First-principles data

formula & symmetry & case & theory & remark & result & expt. \\
\hline
fcc iridium & - & - & rMS-RPBEl & - & density of states within about 0.2 eV of the Fermi energy 0.868 states/eV per atom; mean magnitude of the group velocity on the Fermi surface 8.171 10⁵ m/s & - \\
Sr2AuGa & R3m & - & PET-OMat-S (machine-learned potential) & - & enthalpy of formation -0.54 eV atom⁻¹ & - \\
MoWO6 & P4mm & [110] axis strained uniaxially by -2.4% & rev-vdW-DF2 & doubtful: the gap is so narrow that the bands may be inverted & electron band mass 0.36 mₑ & - \\
LaSrZn2Sn2 & P-3m1 & - & LAK & - & density of states within about 0.2 eV of the Fermi energy 0.360 states/eV per atom & - \\
C14H12N2O4 & P-1 & +0.8% biaxial strain in the (001) plane & DD-RSH-CAM & - & theoretical min. direct gap 5.862 eV & - \\
K2Sn2O5 & C2/m & - & TPSS & - & electron band mass 0.35 mₑ & - \\
Pb2Cd2SnS5 & I4mm & - & PET-OMAD-S (machine-learned potential) & without LO-TO splitting & highest optical phonon frequency at Γ 274 cm^-1 & - \\
CaZrIrAl & F-43m & - & GGA-PBEsol & - & cell volume per atom 17.7 Å³/atom & - \\
Cd3Hg2SSe4 & R3m & - & GGA-PBEsol & - & cell volume per atom 27.8 Å³/atom & - \\
α-sodium cobalt oxide & - & +1% strain along [1-100], no Poisson relaxation & GLLB-SC & doubtful & electron band mass 1.44 mₑ & - \\
Co7RhNi2 & P3m1 & - & GGA-PBEsol & - & cell volume per atom 10.8 Å³/atom & - \\
SrPdAs & P-6m2 & - & GGA-PBEsol & - & cell volume per atom 23.1 Å³/atom & - \\
Ca2Pd3AgGa4 & P-4m2 & +0.5% biaxial strain parallel to (001) & GGA-PBEsol & - & density of states within about 0.2 eV of the Fermi energy 0.509 states/eV per atom; mean in-plane stress σ∥ (positive = tensile) 0.277 GPa & - \\
Cr4NbGa3 & I4/mmm & - & PET-OMat-S (machine-learned potential) & - & bulk modulus 139 GPa & - \\
Co6BSnPb & P4_2/mmc & - & r²SCAN & doubtful: it includes the strain energy of another functional's geometry & enthalpy of formation 0.23 eV atom⁻¹ & - \\
Sn4SiCGe4 & P1 & at a pressure of 4 GPa & HSE & - & theoretical min. direct gap 0.840 eV & - \\
Ca2Cu3AlPb4 & P-4m2 & - & PET-OMat-S (machine-learned potential) & - & min. optical phonon freq. at Γ (imag. as negative) -46.86 cm^-1 & - \\
Ba2Bi2O7 & Imma & - & HSE & - & theoretical min. direct gap 1.651 eV & - \\
Al2Se3S2 & Cm & [010] axis strained uniaxially by +2% & r²SCAN & - & hole conductivity effective mass (directional harmonic mean) 3.345 mₑ; total energy per atom referenced to zero strain 2.781 meV per atom; uniaxial tensile stress (negative in compression) 1.919 GPa & - \\
Ga4SeS3 & C2/m & C2/m order with 44% unlike pairs & MACE-MPA-0+D3(BJ) (machine-learned potential) & - & cell volume per atom 22.8 Å³/atom & - \\
C7H13ClN2O5 & P2_1/c & - & rVV10 & - & cell volume per atom 9.0 Å³/atom & volume = 9.60 Å³/atom (293 K, diffraction) \\
Sc3IrRhPb & I4/mmm & - & PET-MAD-S 1.6 (machine-learned potential) & without LO-TO splitting & highest optical phonon frequency at Γ 300 cm^-1 & - \\
RuCo2PtRh2Al6 & Pmm2 & - & r²SCAN & - & mass per unit volume 8.484 g/cc; ⟨dNN⟩ 2.508 Å; length of lattice vector a 2.984 Å; b lattice parameter 5.841 Å; lattice parameter c 8.778 Å; mean distance between the platinum site and the 14 closest atoms 2.772 Å & - \\
TiGeO4 & Cm & - & r²SCAN & - & cell volume per atom 11.4 Å³/atom & - \\